compound & space group & system & functional & remark & result & measured \\
\hline
La2PdCdSb2O2 & P-4m2, tetragonal & on the lattice of La2PdZnSb2O2 & PBEsol & - & mean density of states in a window of roughly ±0.2 eV centred on EF 0.307 states/eV per atom & - \\
Sr2Mn4Si3Ge & Amm2, orthorhombic & - & SevenNet-0 (machine-learned potential) & - & mean atomic volume 18 Å3/atom & - \\
Mg2CdZn2S5 & I-4m2, tetragonal & - & SevenNet-0 (machine-learned potential) & - & compression modulus 60 GPa & - \\
Y4PdPtN4 & Cmmm, orthorhombic & - & PET-OMat-S (machine-learned potential) & - & mean atomic volume 15 Å3/atom & - \\
tetragonal urea (CH4N2O) & - & - & HSE06+D3 & - & mean atomic volume 9 Å3/atom & volume 9.37 Å³/atom (293 K, diffraction) \\
Lu5Ru4In & P4/mmm, tetragonal & - & PBEsol & without LO-TO splitting & highest-frequency Γ mode without LO–TO splitting 168 cm-1 & - \\
α-Bi2SeO5 & Aem2, orthorhombic & +1.5% biaxial strain in the (010) plane & PET-OMat-S+D3(BJ) (machine-learned potential) & - & mean atomic volume 16 Å3/atom & unstrained Bi2SeO5 (Aem2): volume 15.91 Å³/atom (293 K, diffraction) \\
Ta2MoO8 & Cmm2, orthorhombic & - & PBEsol & - & hole effective mass mh* harmonically averaged over directions 2.395 m_0; median photon energy hν for optical transitions 4.924 eV & - \\
V4ZrS10 & P-3m1, trigonal & -3% biaxial strain in the (0001) plane, other dimensions held & r2SCAN+rVV10 & - & mean distance to the closest neighbouring atom 2.382 Å; shortest S–neighbor distance in the first coordination shell 2.354 Å; maximum first-shell S–neighbour separation r_max 2.490 Å & - \\
Sc2S3 & Fddd, orthorhombic & +1.2% biaxial strain in the (001) plane & r2SCAN & - & hole effective mass mh* harmonically averaged over directions 0.456 m_0; E(ε) − E(0) 2.440 meV/atom; mean in-plane stress σ∥ (positive = tensile) 1.498 GPa & - \\
ZrNb3Se8 & R-3m, rhombohedral & -1.2% biaxial strain in the (0001) plane & HSE06 & - & calculated electronic band gap 0.0 eV & - \\
CuCdAlS3 & Cm & - & SevenNet-l3i5 (machine-learned potential) & - & Hill-averaged shear modulus GH 22.89 GPa; VRH Young's modulus 61.40 GPa; Voigt-Reuss-Hill Poisson ratio ν_VRH 0.341; polycrystalline longitudinal sound velocity 4.909 km s⁻¹; isotropic aggregate VS 2.410 km s⁻¹; elastic Debye temperature θD 292.0 K & - \\
Y2Ga2Se & R-3m, rhombohedral & +3% biaxial strain in the (0001) plane, other dimensions held & r2SCAN & - & mean density of states in a window of roughly ±0.2 eV centred on EF 0.223 states/eV per atom; E(ε) − E(0) 24.48 meV/atom; mean in-plane stress σ∥ (positive = tensile) 5.583 GPa & - \\
Rh6ZnPt & Cmmm, orthorhombic & - & MACE-MPA-0 (machine-learned potential) & - & Hill-averaged shear modulus GH 109.6 GPa; VRH Young's modulus 286.2 GPa; Voigt-Reuss-Hill Poisson ratio ν_VRH 0.306; polycrystalline longitudinal sound velocity 5.540 km s⁻¹; isotropic aggregate VS 2.928 km s⁻¹; elastic Debye temperature θD 401.9 K & - \\
BaAu2P4 & Fddd & at 4 GPa & PBEsol & - & mean atomic volume 21 Å3/atom & BaAu2P4 (Fddd) at ambient pressure: volume 22.54 Å³/atom (293 K, diffraction) \\
ScGeBiTe4 & - & two-dimensional crystal, +0.5% biaxial strain in its plane & HSE06 & doubtful & VBM depth below vacuum 6.2 eV & - \\
Cs2PuO2Br4 & C2/m & - & HSE06 & - & largest local magnetic moment (spin contribution) 2.332 μ_B & - \\
Cs3MoO3H3 & R3, rhombohedral & on the lattice of Cs3MoO3F3 & r2SCAN & - & calculated lowest direct bandgap 3.250 eV & - \\
BaNiF6 & R-3m, rhombohedral & +3% biaxial strain in the (0001) plane & TPSS & - & calculated lowest direct bandgap 1.791 eV & - \\
B2O3-I & - & - & PBEsol & doubtful & hole effective mass mh* harmonically averaged over directions 3.268 m_0 & - \\
Ni9ZnBi2 & P4/mmm & on the lattice of Ni9ZnSb2 & r2SCAN & - & mean distance to the closest neighbouring atom 2.510 Å; mean Bi-site bond distance (CN = 12) 2.618 Å & - \\
LaCuO3 & R-3c & - & HSE06 & - & mean density of states in a window of roughly ±0.2 eV centred on EF 0.169 states/eV per atom & - \\
HfZrO2Se2 & Pmm2, orthorhombic & - & MACE-MPA-0 (machine-learned potential) & - & mean atomic volume 20 Å3/atom & - \\
Mn2FePd9 & P-3m1, trigonal & - & r2SCAN & - & mean atomic volume 15 Å3/atom & - \\